First-principles data

crystal	symmetry	case	theory	remark	result	experiment
NaLaNi4Si2	P-6m2	-	PET-OMat-S (machine-learned potential)	-	volume 17 Å³/atom	-
Cr2HfZrN4	Cmmm	-4.5% biaxial strain in the (001) plane	DFT-PBE	-	longest distance from Zr to its first shell of neighbours 2.212 Å; strain normal to the (001) plane 2.747 %	-
ordered In0.4Ga0.4Al0.2N	R3m	ε_[11-20] = +1%, uniaxial	DFT (LDA)	-	theoretical band gap 0.8 eV	-
PtS2	P-3m1	(0001) in-plane biaxial strain of +1.6%	GFN1-xTB (tight binding)	-	volume 16 Å³/atom	unstrained PtS2 (P-3m1): volume = 18.26 Å³/atom (diffraction)
CrNiAs2Se6	C2	-	DFT-PBE	-	density of states within about 0.2 eV of the Fermi level 0.271 states/eV per atom; spin polarisation near the Fermi level -12.81 %; largest spin moment on one atom 2.464 μB	-
ZnLa4HgSe8	I-4	-	DFT-PBE	-	formation energy -1.5 eV/atom	-
NiFe	P4mm	-	PW91	-	density of states within about 0.2 eV of the Fermi level 0.748 states/eV per atom; spin polarisation near the Fermi level -43.20 %; largest spin moment on one atom 2.658 μB	Fe0.5Ni0.5 (alloy, Fm-3m): ordered moment = 2.54 μB (single crystal, for Fe, 300 K, disordered, neutron scattering)
ThMn12-type Be12Ti	-	-	MACE-MPA-0 (machine-learned potential)	-	volume 9 Å³/atom	-
Hf4Al2CN	P-3m1	under biaxial strain of +1.5% in the (0001) plane, other dimensions fixed	DFT-PBEsol	-	density of states within about 0.2 eV of the Fermi level 0.359 states/eV per atom; energy relative to the unstrained cell 7.648 meV/atom; mean in-plane stress, positive in tension 5.019 GPa	-
Ti3Ag	Pm-3m	(001) in-plane biaxial strain of +2%	DFT (r2SCAN)	doubtful	density of states within about 0.2 eV of the Fermi level 1.257 states/eV per atom; mean Fermi velocity 1.987 10⁵ m/s; spin polarisation near the Fermi level -4.17 %; largest spin moment on one atom 0.693 μB	-
Li2NbBiO6	R3	-1.5% biaxial strain in the (0001) plane	PET-MAD-S 1.6+D3(BJ) (machine-learned potential)	-	volume 11 Å³/atom	-
ZrSe3	P21/m	+1% uniaxial strain along [010]	GFN1-xTB (tight binding)	doubtful: the gap is so narrow that the bands may be crossed or inverted	theoretical band gap 0.1 eV	unstrained ZrSe3 (ZrSe3 type, P21/m): optical gap = 1.2 eV (optical absorption)
Mg7Mn	Fm-3m	constrained to the Mg7Ti lattice	DFT-PBEsol	-	net magnetic moment 0.5 μB/atom	-
β-Li3PO4	Pmn21	+1.5% biaxial strain in the (100) plane	PBE+D3	-	theoretical band gap 5.8 eV	unstrained Li3PO4 (γ, Pnma): band gap = 8.0 eV (single crystal)
ordered Mg2Ge0.5Sn0.5O4	P2/m	constrained to the Mg4HfSnO8 lattice	LDA+U	-	mean electron effective mass 0.28 m_e	-
Heusler FeCo2In	Fm-3m	ε_[111] = +1%, uniaxial	DFT-PBE	-	mean Fermi velocity 5.474 10⁵ m/s; largest spin moment on one atom 2.868 μB	-
Ge2SiC	P-4m2	under biaxial strain of +2% in the (100) plane, other dimensions fixed	DFT (r2SCAN)	-	density of states within about 0.2 eV of the Fermi level 0.052 states/eV per atom; energy relative to the unstrained cell 11.01 meV/atom; mean in-plane stress, positive in tension 5.251 GPa	-
Ti2CN	P-3m1	uniaxial strain ∥ [0001]: +2.25%, transverse dimensions constant	GFN1-xTB (tight binding)	-	energy relative to the unstrained cell 7.455 meV/atom; uniaxial stress, positive in tension 9.653 GPa	-
rutile SnO2	P4_2/mnm	under biaxial strain of +2.4% in the (110) plane, other dimensions fixed	DFT-PBE	-	mean distance to the nearest neighbour 2.117 Å; shortest distance from O to its first shell of neighbours 2.105 Å; longest distance from O to its first shell of neighbours 2.153 Å	-
rock-salt PbTe	Fm-3m	-	DFT-PBE	-	theoretical band gap 0.8 eV	band gap = 0.19 eV (rock salt, 4 K, earlier experiment)
Ni2In-type Rb2S	P63/mmc	-	DFT-PBEsol	without LO-TO splitting	highest zone-center phonon frequency 172 cm-1	-
layered LiNiO2	R-3m	+1.2% biaxial strain in the (0001) plane	DFT-PBE	-	density of states within about 0.2 eV of the Fermi level 0.587 states/eV per atom; mean Fermi velocity 1.595 10⁵ m/s; spin polarisation near the Fermi level 100 %; largest spin moment on one atom 0.789 μB; energy relative to the unstrained cell 2.453 meV/atom; mean in-plane stress, positive in tension 3.801 GPa	-
YSc2InN4	I4/mmm	-	r²SCAN+SOC	doubtful	hole mass (harmonic mean over directions) 0.537 m_e	-
AsSbSe2Te	-	isolated sheet	PET-OMat-S+D3(BJ) (machine-learned potential)	without LO-TO splitting	highest zone-center phonon frequency 212 cm-1	-